r²SCAN gives LiPdAlSi (space group F$\bar{4}$3m) a volume of 14 Å^3/atom.
r²SCAN predicts that Ba$_5$(AsO$_4$)$_3$Cl apatite has a volume of 18 Å^3/atom. As measured, Ba5(AsO4)3Cl (P63/m) has a volume of 17.79 Å³/atom (298 K, diffraction).
r²SCAN predicts that K$_2$BaMo$_2$O$_8$ (space group R$\bar{3}$m) has a volume of 17 Å^3/atom.
r²SCAN+rVV10 predicts that Ti2InB2 (space group P-6m2) has a volume of 13 Å^3/atom.
r²SCAN+rVV10 predicts that Lu$_4$Nb$_3$O$_{12}$(AsO$_4$) (space group P$\bar{4}$) has a volume of 12 Å^3/atom.
r²SCAN gives SrTh(O$_2$)$_3$ (space group Pm$\bar{3}$) a volume of 13 Å^3/atom.
r²SCAN+rVV10 predicts that Li4(CN2)S (space group P4/mmm) has a volume of 13 Å^3/atom.
r²SCAN gives BaB$_2$S$_4$ (space group I422) a volume of 22 Å^3/atom. In experiments on BaB2S4 (Cc), the volume is 20.99 Å³/atom (diffraction).
r²SCAN+rVV10 gives PtZrSe$_4$ (space group P2/c) a volume of 24 Å^3/atom.
rev-vdW-DF2 gives CsICl$_2$ (space group R$\bar{3}$m) a volume of 35 Å^3/atom. When CsICl2 (R-3m) is measured, the volume is 35.27 Å³/atom (diffraction).
r²SCAN gives ZrP (space group R3m) a volume of 19 Å^3/atom. Experiment gives ZrP (Fm-3m) a volume of 18.30 Å³/atom (diffraction).
r²SCAN gives TlFeSe2 (space group I-4m2) a volume of 26 Å^3/atom. In the lab, TlFeSe2 (C2/m) shows a volume of 25.75 Å³/atom (diffraction).